Calculated properties

| compound | space group | system | method | remark | highest zone-center phonon [cm⁻¹] | experiment |
|---|---|---|---|---|---|---|
| hcp ruthenium metal | P6₃/mmc, No. 194 | - | PET-MAD-S 1.6 (machine-learned potential) | without LO-TO splitting | 228 | - |
| Ni₄Lu₃YSb₄ | P4̄3m, No. 215 | - | PBEsol | without LO-TO splitting | 219 | - |
| B20 cobalt monogermanide | P2₁3, No. 198 | pressure: 8 GPa | PET-MAD-S 1.6 (machine-learned potential) | without LO-TO splitting | 319 | - |
| L10 AuAg | P4/mmm | +1% biaxial strain in the (100) plane | PBE | without LO-TO splitting | 140 | - |
| Zn₂Hg₂S₃Se | P3m1, No. 156 | - | MACE-MPA-0 (machine-learned potential) | without LO-TO splitting | 293 | - |
| SnSi2C3 | Cmc21 | - | PBEsol | without LO-TO splitting | 824 | - |
| MoWSe₄ | Pmmn, No. 59 | uniaxial [010] strain of +0.5% | PBE+D3(BJ) | without LO-TO splitting | 339 | - |
| AlGa₂Sc₃N₆ | Cm, No. 8 | - | PBE | without LO-TO splitting | 723 | - |
| cubic antiperovskite Sr₃NP | - | - | MACE-MPA-0 (machine-learned potential) | without LO-TO splitting | 202 | - |
| GaSc₅Y₂N₈ | P4/mmm, No. 123 | - | PET-MAD-S 1.6 (machine-learned potential) | without LO-TO splitting | 642 | - |
| AlBiSb₂ | P4̄m2, No. 115 | - | revPBE | without LO-TO splitting | 269 | - |
| Y2Te2S | R-3m | on the lattice of Bi2Te2S | LDA | without LO-TO splitting | 223 | - |
| In₂AlGaMn₂ | P4mm, No. 99 | - | MACE-MPA-0 (machine-learned potential) | not the ground state; without LO-TO splitting | 256 | - |
| δ-tungsten mononitride | P6̄m2, No. 187 | uniaxial [11̄00] strain of +0.8% | PBE | without LO-TO splitting | 460 | - |
| RbCs₂I₃ | I4/mmm, No. 139 | uniaxial [001] strain of +1.5% | PBEsol | without LO-TO splitting | 70 | - |
| 2H-gallium(III) phosphide | - | ε_biax = +2% in the (101̄0) plane, all other strains zero | LDA | without LO-TO splitting | 359 | unstrained GaP (F-43m): highest zone-centre phonon 366 cm⁻¹ (300 K, infrared reflectivity) |
| HfSnO₄ | Cmmm, No. 65 | - | PBEsol | without LO-TO splitting | 762 | - |
| ZrHfPb₂O₆ | P4/mmm, No. 123 | - | MACE-MPA-0 (machine-learned potential) | without LO-TO splitting | 740 | - |
| InScN₂ | P3m1, No. 156 | - | PET-MAD-S 1.6 (machine-learned potential) | without LO-TO splitting | 557 | - |
| V₆SbN₂ | P312, No. 149 | - | PET-OMAD-S (machine-learned potential) | without LO-TO splitting | 664 | - |
| silicon dioxide (SiO₂) | P6₂22, No. 180 | ε_biax = +3% in the (101̄0) plane, all other strains zero | PBEsol | without LO-TO splitting | 1120 | unstrained SiO2 (rutile (stishovite), P42/mnm): highest zone-centre phonon 967 cm⁻¹ (Raman scattering) |
| B₂NP | R3m, No. 160 | ε_biax = +2% in the (0001) plane, all other strains zero | LDA | without LO-TO splitting | 985 | - |
| GaInPAs | R3m, No. 160 | (0001) plane strained biaxially by +1% | PBE | without LO-TO splitting | 305 | - |
| Ge₃Si | R3m, No. 160 | - | Tersoff (force field) | without LO-TO splitting | 427 | - |
| actinium trichloride (AcCl₃) | P6₃/m, No. 176 | - | PBEsol | without LO-TO splitting | 240 | - |
| Ni₂PdPtGe₄ | Pm, No. 6 | - | SevenNet-0 (machine-learned potential) | without LO-TO splitting | 242 | - |
| PbGeC2 | P-4m2 | - | PET-OMat-S (machine-learned potential) | without LO-TO splitting | 617 | - |
| Al2NP | R3m | +1% uniaxial strain along [1-100] | PBEsol | without LO-TO splitting | 639 | - |
| Zn₆HgO₇ | C2/m, No. 12 | - | MACE-MPA-0 (machine-learned potential) | without LO-TO splitting | 489 | - |
| gamma-Ge3N4 | Fd-3m | - | PBE | without LO-TO splitting | 797 | highest zone-centre phonon 856 cm⁻¹ (powder, Raman spectroscopy) |
| Ge₂Si | Imm2, No. 44 | pressure: 2 GPa | Tersoff (force field) | without LO-TO splitting | 457 | - |
| TaSiC₂ | P3m1, No. 156 | - | PBEsol | without LO-TO splitting | 731 | - |